[HSE03] B1 Ga3 In1 Sb5 [R3m]: calculated band gap = 0.0 eV
[hybrid DFT (HSE06)] Al1 As2 B5 P4 [P3m1] (remark: doubtful): calculated band gap = 0.2 eV
[hybrid DFT (HSE06)] scandium molybdenum nitride (ScMoN3) [Ama2], on the lattice of YMoN3: calculated band gap = 1.5 eV
[HSE12] Pt2Si [I4/mmm], -1.2% biaxial strain in the (100) plane: calculated band gap = 0.0 eV
[DFT (LDA)] Sc3Li2Zn intermetallic [P4/mmm]: calculated band gap = 0.0 eV
[DFT-PBEsol] anatase-type tin dioxide: calculated band gap = 1.5 eV [measured: SnO2 (tetragonal, P42/mnm): band gap 3.6 eV]
[TPSSh] orthorhombic copper germanate, -0.5% uniaxial strain along [010] (remark: not the ground state): calculated band gap = 1.9 eV [measured: unstrained CuGeO3 (Pmma): optical gap 3.5 eV (roughly, at an unstated temperature, from the absorption edge)]
[TPSSh] half-Heusler ScPtSb [F-43m], -2% biaxial strain in the (110) plane: calculated band gap = 0.8 eV
[BLYP] strontium calcium iridium germanide (SrCaIr4Ge4) [Cmmm]: calculated band gap = 0.0 eV
[TASK] iron thiogallate [P-3m1]: calculated band gap = 1.4 eV
[hybrid DFT (HSE06)] alpha-vanadium pentoxide [Pmmn], +1.5% biaxial strain in the (100) plane: calculated band gap = 3.5 eV [measured: unstrained V2O5 (Pmmn): band gap 2.2 eV]
[DSH+SOC] Hg1 Li2 Se2 Si1 Te2 [Fmm2], +2.4% shear strain between [010] and [100]: calculated band gap = 1.6 eV
[hybrid DFT (HSE06)] Ga2 Se1 Te2 [Cm]: calculated band gap = 2.0 eV [measured: Ga2 Se1 Te2 (defect zincblende with ordered vacancy planes, F-43m): band gap 1.22 eV (optical transmission and reflectance)]
[hybrid DFT (HSE06)] C4 Nb2 Si1 Ti1 [P3m1], +1.6% uniaxial strain along [11-20]: calculated band gap = 0.0 eV
[DSH] magnesium zinc oxide (Mg3ZnO4) [P-6m2], +1.5% biaxial strain in the (0001) plane, other dimensions held: calculated band gap = 5.6 eV
[hybrid DFT (HSE06)] cesium erbium telluride (CsErTe2) [R-3m] (remark: not the ground state; doubtful): calculated band gap = 2.0 eV
[DFT (r2SCAN)] thallium cadmium tin telluride (Tl2CdSnTe4) [I-42m] (remark: doubtful: the gap is so narrow that the bands may be crossed or inverted): calculated band gap = 0.1 eV
[DFT (r2SCAN)] Al6PAs3Sb2 [P3m1]: calculated band gap = 0.9 eV
[HISS+SOC] Cd2PtAg [P4/mmm], on the lattice of Mg2PtAg: calculated band gap = 0.0 eV
[optB86b-vdW] Ga4 P3 Sb1 [Amm2] (remark: doubtful: the gap is so narrow that the bands may be crossed or inverted): calculated band gap = 0.0 eV
[r2SCAN+SOC] yttrium niobium selenide (YNbSe4) [C2/c], +1% biaxial strain in the (010) plane: calculated band gap = 0.1 eV
[hybrid DFT (HSE06)] Mg2IrAl3 intermetallic [R-3m]: calculated band gap = 0.0 eV
[DFT-PBEsol] Sr2CuZn intermetallic [R3m], +3.6% uniaxial strain along [11-20], other dimensions held: calculated band gap = 0.0 eV
[DFT (r2SCAN)] Hg3SSe2 [C2/c]: calculated band gap = 1.5 eV